DFT results

1. HfSe2 in R-3m: HISS computed energy band gap 1.35 eV; vs experimental value: HfSe2 (1T): band gap 1.1 eV (indirect)
2. LaPdRhTi₂ in #42: DFT-HSE06 computed energy band gap 0.00 eV
3. K5AuO2Se in P4/mmm: DFT-HSE06 computed energy band gap 2.61 eV
4. TaCo2In in Fm-3m, on the lattice of TaRu2In: HSE12s computed energy band gap 0.00 eV
5. nickel diselenide in #164, under biaxial strain of -1.2% in the (0001) plane: r2SCAN+rVV10 computed energy band gap 0.00 eV
6. AuB₂Hf₂ in #65: DFT-r2SCAN computed energy band gap 0.00 eV
7. CGaNSi in #156: DFT-HSE06 computed energy band gap 4.13 eV
8. AlSc₂Zr in #123: r2SCAN+SOC computed energy band gap 0.00 eV
9. Br₄In₃K in #65: DFT-HSE06 computed energy band gap 2.01 eV
10. AsBr₆Li₂Rb in #148: DFT (LDA) computed energy band gap 3.08 eV
11. Ge₂O₈TiZr in #71: RS-DDH computed energy band gap 3.43 eV
12. Pb₃SeTe₂ in #164: optB88-vdW computed energy band gap 0.66 eV
13. AlH₂N in #8, at the lattice parameters of GaNH₂: HSE06+D3(BJ) computed energy band gap 5.66 eV
14. HfTi3Zn2 in P-3m1, on the lattice of HfTi3Al2: DFT-HSE06 computed energy band gap 0.00 eV
15. Cd₄CsP₃ in #123: DFT-PBEsol computed energy band gap 0.44 eV
16. CsK2As in Fm-3m, on the lattice of CsK2Sb: DFT-HSE06 computed energy band gap 0.96 eV
17. tantalum(V) oxide in #65: DD-r2SCANH computed energy band gap 4.37 eV; vs experimental value: Ta2O5 (phase not stated): band gap 4.2 eV (300 K)
18. PbZn4SSe4 in R3m: DFT-HSE06 computed energy band gap 1.20 eV
19. Ba₂Bi₃ in #71: PBEsol+SOC computed energy band gap 0.00 eV; vs experimental value: band gap 0 eV (a metal, no gap)
20. Sc7GaN8 in I4/mmm: DFT-HSE06 computed energy band gap 1.16 eV
21. SrNbNO2 in I4cm, -1% uniaxial strain along [110]: r2SCAN0 computed energy band gap 3.89 eV; vs experimental value: unstrained SrNbNO2 (alloy, I4/mcm): band gap 1.9 eV (optical absorption edge)
22. B₃Ca₄LaO₁₀ in #8, at p = 5 GPa: RS-DDH computed energy band gap 7.71 eV
23. InLiSeTe in #160: DFT-HSE06 computed energy band gap 1.83 eV
24. PtTi₃ in #194: HSE12s computed energy band gap 0.00 eV; vs experimental value: PtTi3 (Pm-3n): band gap 0 eV (a metal, no gap)
25. Ag4Li2InGa in P4/mmm: r2SCAN+SOC computed energy band gap 0.00 eV
26. hexagonal WSi2 in P6222, +2% biaxial strain in the (10-10) plane, other dimensions held: B3PW91 computed energy band gap 0.82 eV; vs experimental value: WSi2 (hexagonal, P6222): band gap 0.4 eV (film, from temperature dependence of resistivity, resistivity versus temperature)
27. LiNaS in #129: B3PW91 computed energy band gap 4.62 eV
28. Zn3CdP8 in P1: DFT-HSE06 computed energy band gap 1.97 eV
29. elpasolite AlF₆NaRb₂ in #225: HSE06@PBE computed energy band gap 9.48 eV
30. Y2AuAg in Fm-3m: DFT-HSE06 computed energy band gap 0.00 eV
31. Al8P5Sb3 in Pm, +0.75% biaxial strain in the (010) plane: B1WC computed energy band gap 1.18 eV
32. Bi₂CsRbZn₂ in #164: Hartree-Fock (remark: doubtful) computed energy band gap 4.61 eV